Q: What does PET-OMAD-S (machine-learned potential) give for InGaSe2 (space group I222)?
A: The lowest optical phonon at the zone centre (negative if imaginary) is -44.74 cm⁻¹.

Task: estimate the LAK result for a 2D sheet of MoSe2 (molybdenum diselenide) (both in-plane lattice constants changed by +1%).
Answer: ionization potential 5.61 eV

Q: What does PBE give for NaCl-type barium sulphide?
A: The Poisson's ratio (Hill average) is 0.255, the longitudinal speed of sound in a polycrystal is 4.188 km/s, the transverse speed of sound in a polycrystal is 2.401 km/s and the elastic Debye temperature is 247.2 K.

Task: estimate the PBE result for Ba2OTe (space group R-3m).
Answer: elastic constant C44 24.22 GPa, shear modulus (Hill average) 8.11 GPa, Young's modulus (Hill average) 22.79 GPa and Poisson's ratio (Hill average) 0.405

Q: What does rev-vdW-DF2 give for WMoTe4 (space group P-3m1) ((0001)-plane biaxial strain: +1.6%, cell clamped out of plane)?
A: The mean distance to the nearest neighbour is 2.745 Å, the shortest distance from W to its first shell of neighbours is 2.747 Å and the longest distance from W to its first shell of neighbours is 2.748 Å.

In the lab, BiFeO3 (R3c) at ambient pressure shows a volume of 12.48 Å³/atom (diffraction).
Task: estimate the PET-OMat-S (machine-learned potential) result for rhombohedral BFO (under 3 GPa pressure).
Answer: volume 12.6 Å³ per atom

Task: estimate the PBEsol result for FeCo4Ni3 (space group P3m1) (+1.8% shear strain between [11-20] and [1-100]).
Answer: mean distance to the nearest neighbour 2.427 Å, shortest distance from Ni to its first shell of neighbours 2.431 Å and longest distance from Ni to its first shell of neighbours 2.475 Å

Q: What does PET-OMat-S (machine-learned potential) give for InGaSb2 (space group P3m1)?
A: The volume is 33.4 Å³ per atom.

Task: estimate the PBEsol result for HNiS2 (space group Cmcm).
Answer: volume 13.8 Å³ per atom

Q: What does PBE give for TaNbB2 (space group Amm2) (+2% uniaxial deformation along [100])?
A: The volume is 11.6 Å³ per atom.

Task: estimate the PET-OMat-S (machine-learned potential) result for Ti2NbTa2C5 (space group R3m) (-2% uniaxial deformation along [1-100]).
Answer: energy relative to the unstrained cell 5.795 meV/atom and uniaxial stress, positive in tension -8.560 GPa

Q: What does PBEsol give for Ag5AuIn2 (space group C222) (+1.6% uniaxial deformation along [010])?
A: The lattice constant a is 5.776 Å, the lattice constant b is 8.508 Å, the lattice constant c is 5.794 Å, the density is 11.27 g/cm³, the mean distance to the nearest neighbour is 2.888 Å and the shortest distance from Ag to its first shell of neighbours is 2.888 Å.

Q: What does PBEsol give for InAgOTe (space group P3m1)?
A: The density is 6.876 g/cm³, the mean distance to the nearest neighbour is 2.356 Å, the lattice constant a is 3.705 Å, the lattice constant c is 7.441 Å and the mean distance from the In site to its 3 nearest neighbours is 2.195 Å.

Task: estimate the WC result for Ba2OI2 (space group Cmmm) (+2% uniaxial deformation along [010]).
Answer: energy relative to the unstrained cell 1.112 meV/atom and uniaxial stress, positive in tension 0.528 GPa

Q: What does PET-MAD-S 1.6+D3(BJ) (machine-learned potential) give for BiSbS3 (space group R3m)?
A: The shear modulus (Hill average) is 21.09 GPa, the Young's modulus (Hill average) is 53.71 GPa, the elastic constant C11 is 85.80 GPa, the elastic constant C12 is 30.80 GPa, the elastic constant C13 is 24.03 GPa and the elastic constant C33 is 45.95 GPa.

Task: estimate the r²SCAN result for InAl5P2As4 (space group Pmm2) (+2.4% biaxial strain in the (010) plane, other dimensions held).
Answer: calculated band gap 1.60 eV

When GaAs (F-43m) is measured, the band gap is 1.42 eV (cubic, direct).
Task: estimate the GW (G0W0@PBE) result for ZB gallium(III) arsenide.
Answer: calculated smallest direct gap 0.589 eV

Q: What does vdW-DF-cx give for Sr2IrO4 (distrontium iridium tetroxide) (space group I4/mmm)?
A: The density of states within about 0.2 eV of the Fermi level is 0.518 states/eV per atom.

Task: estimate the MS2 result for Pd5NiTe6 (space group P-3m1) (-1.5% uniaxial strain along [0001]).
Answer: density of states within about 0.4 eV of the Fermi level 0.561 states/eV per atom

Experimentally, SnSe2 (P-3m1) has a band gap of 1.0 eV (CdI2 type (C6), indirect).
Task: estimate the GW (G0W0@PBE) result for 1T-tin(IV) selenide (space group P-3m1).
Answer: calculated band gap 0.85 eV

Task: estimate the PBE result for Ti4GeSi7 (space group C2) ([001], [010] shear strain component = +3.6%).
Answer: density of states within about 0.4 eV of the Fermi level 0.369 states/eV per atom, energy relative to the unstrained cell 3.865 meV/atom and shear stress 2.446 GPa

Q: What does LDA give for WMoO6 (space group P21/m)?
A: The hole mass (harmonic mean over directions) is 1.654 m_e.

Task: estimate the MACE-MPA-0 (machine-learned potential) result for NaLaZr2O6 (space group Amm2).
Answer: lowest optical phonon at the zone centre (negative if imaginary) -60.97 cm⁻¹

Experimentally, GeS (Pnma) has a smallest direct gap of 1.6 eV (single crystal, room-temperature absorption).
Q: What does r²SCAN+SOC give for rock-salt germanium monosulfide (space group Fm-3m) (remark: doubtful: the gap is so narrow that the bands may be crossed or inverted)?
A: The calculated smallest direct gap is 0.062 eV.